Simulation summary

DFT-LDA predicts that orthorhombic Co4CuRuAl2 (Cmmm) has an average DOS within approximately ±0.2 eV of the Fermi level of 1.221 states/eV per atom, a spin polarization near the Fermi level of -47.42 % and a maximum local spin moment of 0.556 μ_B.
PBEsol+D3(BJ) gives Mg2C (Fm-3m) (+2% uniaxial strain along [111]) a mean atomic volume of 13.0 A^3/atom.
SCAN predicts that MgLi2SiS4 (I-42m) has a ΔHf of -1.36 eV per atom.
DFT (PBEsol) gives Rb2SnCl4I2 (I4/mmm) a lowest zone-center optical phonon frequency (negative if imaginary) of -33.87 cm⁻¹, a reflectance at 589 nm of 13.60 %, a refractive index n (λ = 589 nm) of 2.148, an extinction coefficient at 589 nm of 0.187, a refractive index n (λ = 193 nm) of 2.041 and an extinction coefficient at 193 nm of 1.074.
r2SCAN meta-GGA predicts that C49 zirconium disilicide (+2.25% uniaxial deformation along [100]) has a ΔE vs. the undeformed cell of 5.387 meV atom⁻¹ and a uniaxial stress (tension positive) of 4.538 GPa.
GFN1-xTB (tight binding) gives open-framework Si (Si24) (Cmcm) a mean atomic volume of 23.7 A^3/atom. When Si (Fd-3m) is measured, the volume is 20.02 Å³/atom (298 K, diffraction).
r2SCAN meta-GGA gives rhombohedral NiAgRh5 (R3m) a mass per unit volume of 11.69 g cm⁻³, a mean nearest-neighbor separation of 2.637 Å, a unit-cell parameter a of 2.694 Å, a c of 46.15 Å and a ⟨d⟩ from the Rh site to its 12 NNs of 2.691 Å.
DFT (PBEsol) gives rhombohedral Ba3Y4O9 (R3) (-2% (10-10) biaxial strain) a calculated minimum vertical band gap of 3.463 eV. In experiments on unstrained Ba3Y4O9 (R3), the band gap is 5.59 eV (powder, diffuse reflectance).
MACE-MPA-0 (machine-learned potential) gives orthorhombic TaWRhNi5 (Amm2) a Hill shear modulus of 89.14 GPa, an isotropic Young's modulus in the Voigt–Reuss–Hill (VRH) scheme of 236.5 GPa, a νH of 0.326, a speed of sound (longitudinal, polycrystalline) of 5.252 km/s, a transverse wave speed cT in a polycrystalline solid of 2.667 km/s and a θD from the mean sound velocity of 382.4 K.
HSE06 hybrid DFT gives trigonal Ta3CrAl2C2 (P3m1) a mean atomic volume of 13.4 A^3/atom.
r2SCAN meta-GGA gives orthorhombic Y2CuGe6 (Amm2) (-1% uniaxial deformation along [010]) a unit-cell parameter a of 4.102 Å, a b lattice parameter of 3.964 Å, a c of 21.38 Å, a mass per unit volume of 6.471 g cm⁻³, a mean nearest-neighbor separation of 2.541 Å and a d_min(Ge–first shell) of 2.312 Å. In the lab, Y2CuGe6 (Amm2) shows a = 4.107, b = 3.995, c = 20.937 Å (polycrystal, powder X-ray diffraction, on the paper's own axes).
r2SCAN meta-GGA predicts that monoclinic ordered Ba0.75Sr0.25CuO2 (Cm) (remark: doubtful) has a longest center-to-vertex distance in the Cu coordination polyhedron of 2.051 Å.